When Ba2O6SbV (P4/mmm) (antiferromagnetic order between adjacent (001) planes) is calculated with GGA-PBE (remark: doubtful: the average over energy may be far from the value at the Fermi level itself, and can even change the other way), the DOS within ~0.4 eV of EF is 0.291 states/eV per atom.
We ran PET-MAD-S 1.6 (machine-learned potential) on I4MgSr (R-3m) (remark: without LO-TO splitting) and found that its highest-frequency Γ mode without LO–TO splitting is 272 cm^-1.
We ran GGA-PBE on MoP (P63/mmc) (-3% uniaxial strain along [1-100]) (remark: doubtful) and found that its DOS at the Fermi level is 0.447 states/eV per atom.
We ran GGA-PBE on BaTiO3 (Amm2) (remark: doubtful: it includes the strain energy of another functional's geometry) and found that its energy relative to the P4mm phase is -1.51 meV/atom.
We ran r²SCAN on O3PbTi (Pm-3m) (at the lattice parameters of PbZrO3) (remark: doubtful) and found that its mh* (harmonic average over directions) is 1.723 m_0.
When AsIn2Sb (P-4m2) is calculated with LDA, the bulk modulus B0 is 52 GPa.
When Ca2F6KRb (Fm-3m) is calculated with SevenNet-l3i5 (machine-learned potential) (remark: without LO-TO splitting), the highest-frequency Γ mode without LO–TO splitting is 454 cm^-1.
We ran vdW-DF on SiIn (P63mc) and found that its formation energy from the elements is 0.5 eV/atom.
We ran HSE06@PBE on a sheet of In4Se3S (+1.6% biaxial strain in its plane) (remark: doubtful) and found that its valence band maximum below the vacuum level is 6.3 eV.
When GaIn3Te4 (I422) is calculated with MACE-MPA-0 (machine-learned potential), the atomic volume is 33 Å3/atom.
When CPb7 (Amm2) is calculated with r²SCAN, the formation energy from the elements is 0.5 eV/atom.
When ZrWTe8 (P422) is calculated with r²SCAN, the DOS within ~0.2 eV of EF is 0.288 states/eV per atom.
When Co2Ge3Ni2Si (Pm) (biaxial ε∥ = -0.8%, (001) plane) is calculated with LDA, the DOS within ~0.2 eV of EF is 0.363 states/eV per atom, the strain energy Es is 1.504 meV/atom and the direction-averaged in-plane stress σip (positive for tension) is -2.468 GPa.
We ran optB88-vdW on Ge2LaPd2 (I4/mmm) (-3% axial strain in the [001] direction) and found that its atomic volume is 20 Å3/atom.
We ran GGA-PBE on AlBe (P-6m2) (under an applied pressure of 6 GPa) and found that its atomic volume is 12 Å3/atom.
We ran optB88-vdW on Mo3N4W (P-3m1) ((0001) plane strained biaxially by +4.5%, remaining dimensions unchanged) and found that its DOS within ~0.2 eV of EF is 0.449 states/eV per atom.
When Ni4CuAl5 (P4/m) is calculated with GGA-PBEsol, the formation energy from the elements is -0.6 eV/atom.
When CsBiF6 (R-3) (+1% biaxial strain in the (0001) plane, other dimensions held) is calculated with PET-OMat-S (machine-learned potential), the strain energy Es is 0.288 meV/atom and the direction-averaged in-plane stress σip (positive for tension) is 0.199 GPa.
We ran GGA-PBE on AgFeO2 (Cmcm) (+1% uniaxial strain along [100]) (remark: doubtful) and found that its σ_uniaxial (tensile > 0) is 1.323 GPa.
We ran r²SCAN on InLuO3 (R-3) and found that its formation energy from the elements is -2.8 eV/atom.
We ran GGA-PBEsol on Ba3O9Pb2Ta (P4/mmm) (remark: doubtful: it includes the strain energy of another functional's geometry) and found that its formation energy from the elements is -2.2 eV/atom.
We ran r²SCAN on BrNi2P (P-6m2) and found that its atomic volume is 15 Å3/atom.
When GeO4Si (P321) is calculated with r²SCAN, the atomic volume is 17 Å3/atom.
When GaInN2 (P3m1) is calculated with PBE0, the calculated bandgap energy is 1.9 eV. Experiment gives In0.5Ga0.5N (alloy, wurtzite, P63mc) a band gap of 1.75 eV (film, 295 K, optical absorption).
We ran GGA-PBEsol on FeO6Pb2Sn (P4/mmm) (remark: doubtful) and found that its DOS within ~0.2 eV of EF is 0.102 states/eV per atom and its spin polarization near the Fermi level is -15.36 %.
We ran r²SCAN+rVV10 on CdCl2-type Cl2Ni (R-3m) ((0001) plane strained biaxially by +2%, remaining dimensions unchanged) (remark: without LO-TO splitting) and found that its highest-frequency Γ mode without LO–TO splitting is 267 cm^-1.
We ran PET-OMat-S (machine-learned potential) on W3AlC2 (P63/mmc) and found that its lowest zone-center optical phonon frequency (negative if imaginary) is 37.07 cm^-1.
When CeZn5 (P6/mmm) is calculated with GGA-PBEsol, the length of lattice vector a is 5.262 Å, the length of lattice vector c is 4.180 Å, the crystallographic density Dx is 7.737 g cm⁻³, the mean nearest-neighbour distance is 2.659 Å, the shortest bond length from Ce to its first coordination sphere is 3.038 Å and the maximum first-shell bond length around cerium is 3.360 Å. When CeZn5 (P6/mmm) is measured, a = 5.42, c = 4.17 Å (hexagonal).
When CdTe2Zn (P3m1) is calculated with r²SCAN (remark: doubtful: it includes the strain energy of another functional's geometry), the formation energy from the elements is -0.5 eV/atom.
We ran MACE-MPA-0 (machine-learned potential) on Bi5Pd3Rh3Sb (Cm) and found that its bulk modulus B0 is 96 GPa.
We ran GGA-PBE on AsCdMg2P (P3m1) (biaxial ε∥ = +2.4%, (0001) plane) and found that its lowest zone-center optical phonon frequency (negative if imaginary) is 100.8 cm^-1.
When Ge3N8Sn3 (Pm) is calculated with PET-MAD-S 1.6 (machine-learned potential), the Debye temperature from elastic constants is 391.4 K.